Computed values

Calculations on oxygen-site nitrogen (site 1 of 5) in ordered Cd0.125Zn0.875O (Pmm2) (1 in 16) with r2SCAN yield a computed largest Eg near the Fermi energy of 0.357 eV and a computed electronic gap between occupied and empty levels of 0.000 eV.
With r2SCAN+D4, we obtain for a neutral S vacancy (site 3 of 8) in Cd3ZnS4 (Pm) (32-atom cell) a computed largest Eg near the Fermi energy of 1.468 eV and a computed electronic gap between occupied and empty levels of 1.468 eV.
Calculations on K2PuCl6 (C2/m) with PBEsol yield a computed largest Eg near the Fermi energy of 0.390 eV and a computed electronic gap between occupied and empty levels of 0.390 eV.
Calculations on Bi3Te2S (P-3m1) with B3PW91 (remark: doubtful) yield a computed largest Eg near the Fermi energy of 0.232 eV and a computed electronic gap between occupied and empty levels of 0.232 eV.
With HSE06, we obtain for nitrogen-site phosphorus (next to 1 Ge and 3 Sc) in Sc6ZnGeN8 (P-42m) (1 in 16) a computed largest Eg near the Fermi energy of 2.731 eV and a computed electronic gap between occupied and empty levels of 2.731 eV.
Calculations on Si substituting for Sb (site 2 of 7) in InAl6Sb7 (R3m) (14.3% Si) with LDA yield a computed largest Eg near the Fermi energy of 0.657 eV and a computed electronic gap between occupied and empty levels of 0.000 eV.
With HSE06, we obtain for a neutral Ga-on-Sb antisite (site 1 of 2) in Ga7As5Sb2 (P1) (28-atom cell) a computed largest Eg near the Fermi energy of 0.218 eV and a computed electronic gap between occupied and empty levels of 0.000 eV.
Calculations on a neutral native chlorine interstitial in Na2ScAgCl6 (R3) (30-atom cell) with HSE06 yield a computed largest Eg near the Fermi energy of 3.310 eV, a computed electronic gap between occupied and empty levels of 1.006 eV, a cell spin magnetic moment of 1 Bohr magnetons and a maximum local spin moment of 0.305 Bohr magnetons.
Calculations on Ti3Sn12S15P2Se13 (Cm) (far pair) with HSE06+D3(BJ) yield a computed largest Eg near the Fermi energy of 0.552 eV and a computed electronic gap between occupied and empty levels of 0.000 eV.
Calculations on a neutral Ga-on-N antisite (next to 2 Al and 2 Ga) in GaAl2N3 (I-4m2) (54-atom cell) with HISS yield a computed largest Eg near the Fermi energy of 1.829 eV, a computed electronic gap between occupied and empty levels of 0.000 eV, a cell spin magnetic moment of 2 Bohr magnetons and a maximum local spin moment of 0.361 Bohr magnetons. In the lab, GaAl2N3 (alloy, P63mc) shows a band gap of 4.87 eV (film, optical transmittance and reflectance).
With DD-RSH-CAM, we obtain for a neutral sulfur-on-selenium antisite defect in Pb4S2SeTe (C2) (32-atom cell) a computed largest Eg near the Fermi energy of 0.776 eV and a computed electronic gap between occupied and empty levels of 0.776 eV.
With HISS, we obtain for oxygen-site selenium in Ba2MgB2O6 (R-3m) (1 in 24) (remark: doubtful: the cell isn't fully relaxed) a computed largest Eg near the Fermi energy of 5.861 eV and a computed electronic gap between occupied and empty levels of 5.861 eV.